Calculated properties

When Tb3Pd3Sb4 (I-43d) is calculated with r²SCAN, the mass density is 9.12 g cm⁻³ and the total density of states (TDOS) at EF is 0.702 per eV per atom.

When Cs3Sn3Bi (R3m) is calculated with r2SCAN+rVV10, the net spin moment is 0.0 Bohr magnetons per atom.

We ran r²SCAN on BaAuH3 (#127) and found that its mass density is 7.91 g cm⁻³, its ΔE vs. competing phases is 41 meV/atom, its atomisation energy per atom is 2.89 eV per atom and its total density of states (TDOS) at EF is 0.18 per eV per atom.

We ran an optimally tuned hybrid (PBE-based) on calcium amide (#141) and found that its theoretical Eg^dir − Eg (optimally tuned hybrid) is 0.18 eV, its tuned amount of Fock exchange in the short range is 36.9 % and its quadratic spread of the Wannier function used to tune the functional is 1.40 Å².

When SnICl (#62) is calculated with HSE, the theoretical energy gap is 3.1 eV.

We ran r²SCAN on altaite (lead telluride) and found that its ε_elec from r2SCAN is 23.45. As measured, it has an electronic permittivity of 32.6 (rock-salt).

When RbMnI3 (#9) is calculated with r²SCAN, the formation energy per atom is -1.2 eV per atom.

When Rb2ZnCrF6 (#127) is calculated with r2SCAN+U, the formation energy per atom is -2.8 eV per atom.

When KMo2Cl4F3 (C2) is calculated with r²SCAN, the theoretical energy gap is 2.5 eV.

When YPdAs (#186) is calculated with r²SCAN, the mass density is 7.51 g cm⁻³, the ΔE vs. competing phases is 17 meV/atom, the atomisation energy per atom is 4.99 eV per atom and the total density of states (TDOS) at EF is 0.12 per eV per atom.

When SrMg5N4 (R3m) is calculated with r²SCAN, the atomic volume is 14 Å³/atom.

When CrVO3 (#161) is calculated with r²SCAN, the atomic volume is 10 Å³/atom.

When O3-NaCrO2 (R-3m) is calculated with PBEsol+U+V (U and V by linear response), the largest atomic magnetic moment from PBEsol+U+V is 2.51 μB.

We ran GGA-PBE on Li2MnF4 (Cmmm) and found that its largest atomic magnetic moment is 4.10 μB, its volume magnetization μ0M is 0.00 T and its magnetic energy difference ΔE = E_other − EFM (lowest-energy other order) is -13 meV per magnetic atom.

We ran r²SCAN on Cs3Hg4F12 (#123) and found that its mass density is 6.44 g cm⁻³, its atomisation energy per atom is 2.76 eV per atom and its total density of states (TDOS) at EF is 0.25 per eV per atom.

We ran r²SCAN on Heusler Co2TiSi and found that its formation energy per atom is -0.7 eV per atom. In the lab, Co2TiSi (Fm-3m) shows a formation enthalpy of -245 kJ/mol (give or take 0.018, at 298 K, by direct synthesis calorimetry).

When Na2OsTaO6 (C2/m) is calculated with r²SCAN, the largest atomic magnetic moment is 1.21 μB, the volume magnetization μ0M is 0.00 T, the absolute spin polarisation at the Fermi level is 0.0 % and the magnetic energy difference ΔE = E_other − EFM (lowest-energy other order) is -176 meV per magnetic atom.

We ran r2SCAN+U on Cs2MnBr6 (Fm-3m) and found that its mass density is 4.26 g cm⁻³ and its ΔE vs. competing phases is 39 meV/atom.

When LiV2F7 (C2221) is calculated with r2SCAN+rVV10, the theoretical energy gap is 0.6 eV.

We ran r²SCAN on K3AlF6 (Fm-3m) and found that its formation energy per atom is -3.4 eV per atom. Measurements on K3AlF6 (tetragonal, I41/a) find a formation enthalpy of -3326.3 kJ/mol (298 K).

When Mg2IrH5 (Cmcm) (gap: HSE06, wavelength: 589, thickness: 500) is calculated with r2SCAN+rVV10 with independent particles and HSE06's gap, the IPA optical dielectric constant is 5.91.

We ran r2SCAN+U+rVV10 on FeCO3 (C2/c) and found that its largest atomic magnetic moment is 3.49 μB, its volume magnetization μ0M is 0.00 T and its magnetic energy difference ΔE = E_other − EFM (lowest-energy other order) is -7 meV per magnetic atom. In the lab, FeCO3 (calcite type, R-3c) shows an ordered moment of 5 μB (for Fe, neutron diffraction).

We ran r²SCAN on Sm2Y2BiSb (I4mm) (remark: 4f levels left out) and found that its theoretical energy gap is 0.0 eV.

We ran r²SCAN on YAg2 (P6/mmm) and found that its compression modulus is 72 GPa.